Computed values

compound, space group, system, method, remark, computed energy gap [eV], lab value
Co7Ti2, -, "(001)-oriented slab, about 12 Å thick, with Ni for the outermost Co", DFT (r2SCAN), doubtful, 0.0, -
trigonal Br6NaRb2Rh, "P-3m1, trigonal", -, HSE12s, -, 3.3, -
Be4ZnCd3S2Te6, Fmm2, -, PBE0, -, 2.7, -
hexagonal lead(II) telluride (PbTe), "P6_3/mmc, hexagonal", -, M08-HX, -, 2.9, "PbTe (rock salt, Fm-3m): band gap 0.19 eV (4 K, earlier experiment)"